crystal  symmetry  method  remark  result  measured
cubic LaH$_{2}$  -  optB86b-vdW  -  cell length a 5.629 angstrom  a = 5.66 Å (fcc, approximate value, X-ray diffraction)
α-MoO$_{3}$  -  PBE+D3  D3 may have made this false  volume 13.1 Å^3/atom  volume 12.69 Å³/atom (diffraction)
gadolinium gallium oxide Gd$_{3}$Ga$_{5}$O$_{12}$  No. 230  PBE0  -  cell length a 12.379 angstrom  a = 12.384 Å (garnet, single crystal, Czochralski grown, slightly Gd-rich)
InPS4  I-4  SCAN  -  formation enthalpy -0.49 eV per atom  -